First-principles data

1. WSSe in P-3m1, no. 164: LDA atomic volume 18.2 Å³/atom
2. In5AlAs6 in P-4m2, no. 115: HSE06 theoretical bandgap energy 0.80 eV
3. AlCo2Ni in P21/m: PBEsol calculated density 7.628 g/cm3, mean NN distance 2.409 Å, cell length a 4.997 Å, cell length b 2.591 Å, unit-cell parameter c 6.847 Å, angle between the a and c axes of the conventional cell 91.83 °
4. ScGaN2 in P3m1, no. 156, at the lattice parameters of ScInN2: HSE06 theoretical bandgap energy 2.45 eV
5. GeSiO4 in C2, -0.75% biaxial strain in the (001) plane: PBE average electron effective mass 0.58 m_0
6. MnCoPdNi in Pmmm: PBEsol D(E) averaged from about 0.2 eV below to about 0.2 eV above EF 1.234 states/eV per atom, Fermi-surface average of vF 2.397 10⁵ m/s, degree of spin polarisation around EF -9.66 %, largest local spin magnetic moment μ_spin 3.060 Bohr magnetons
7. Pb4TeSe3 in Pm-3m, no. 221, -2.4% uniaxial strain parallel to [111]: PBE (remark: doubtful: the gap is so narrow that the bands may be crossed or inverted) theoretical direct band gap 0.028 eV
8. Hf2TiMoSi4 in Pmmm, no. 47, at 12 gigapascals: PBE D(E) averaged from about 0.2 eV below to about 0.2 eV above EF 0.613 states/eV per atom
9. Ac3Si in P6_3/mmc, no. 194: PBEsol D(E) averaged from about 0.2 eV below to about 0.2 eV above EF 1.021 states/eV per atom
10. Pb2Zr7O16 in R-3, no. 148: PBE (remark: doubtful: it includes the strain energy of another functional's geometry) enthalpy of formation -3.03 eV/atom
11. CuFe2S4 in Fd-3m, no. 227, at 1.5 gigapascals: r²SCAN D(E) averaged from about 0.4 eV below to about 0.4 eV above EF 0.500 states/eV per atom, degree of spin polarisation around EF -61.65 %
12. W2ReS6O3 in Cmmm, no. 65: PET-OMat-S (machine-learned potential) arithmetic mean of the Voigt and Reuss shear moduli 57.94 GPa, VRH Young's modulus 143.7 GPa, polycrystalline Poisson's ratio ν (Hill average) 0.240, polycrystalline longitudinal elastic wave velocity vl 5.930 km/s, polycrystalline transverse sound velocity 3.469 km/s, Debye temperature from elastic constants 403.7 K
13. Fe5Co4Pt in P4/mmm, no. 123: MACE-MPA-0 (machine-learned potential) atomic volume 12.2 Å³/atom
14. TiTaCo6 in P4/mmm, no. 123, uniaxially strained by +2% along [100], zero transverse strain: EAM (force field) strain energy 3.557 meV per atom, uniaxial stress σ (positive in tension) 4.462 GPa
15. K2CoNiF6 in P4/mmm, no. 123, +1% biaxial strain parallel to (001), zero out-of-plane strain: PBEsol (remark: doubtful: the run may have ended in a false, metastable or unconverged electronic or spin state) magnetic moment 0.34 μB per atom
16. Re2N in P6_3/mmc, no. 194: LAK D(E) averaged from about 0.2 eV below to about 0.2 eV above EF 0.334 states/eV per atom
17. SnGeSeTe in Pmn2_1, no. 31: LDA (remark: doubtful: it includes the strain energy of another functional's geometry) enthalpy of formation -0.21 eV/atom
18. MoZrN2 in P4/mmm, on the lattice of HfZrN2: PET-OMat-S (machine-learned potential) stiffness matrix element C44 55.68 GPa, polycrystalline Poisson's ratio ν (Hill average) 0.306, polycrystalline longitudinal elastic wave velocity vl 6.294 km/s, polycrystalline transverse sound velocity 3.328 km/s, Debye temperature from elastic constants 485.2 K
19. PbZnTe2 in I4/mcm, no. 140: r²SCAN enthalpy of formation -0.38 eV/atom
20. Mn2TeSe in P3m1, no. 156, collinear AFM, moments changing sign from one (11-20) plane to the next: PBEsol atomic volume 25.6 Å³/atom
21. MgO in Fm-3m, +1.5% biaxial strain in the (111) plane: PBE theoretical direct band gap 4.419 eV; vs expt.: unstrained MgO (Fm-3m): band gap = 7.8 eV
22. MnCoPtNi in Pmmm, no. 47, +4.5% biaxial strain parallel to (001), zero out-of-plane strain: LDA magnetic moment 1.10 μB per atom
23. Cd2HgTe3 in P3m1, no. 156: PET-OMat-S+D3(BJ) (machine-learned potential) stiffness matrix element C44 8.86 GPa, polycrystalline Poisson's ratio ν (Hill average) 0.374, polycrystalline longitudinal elastic wave velocity vl 2.872 km/s, polycrystalline transverse sound velocity 1.288 km/s, Debye temperature from elastic constants 132.4 K
24. Ti4AlSi3 in I4/mmm, no. 139: PET-MAD-S 1.6 (machine-learned potential) enthalpy of formation -0.53 eV/atom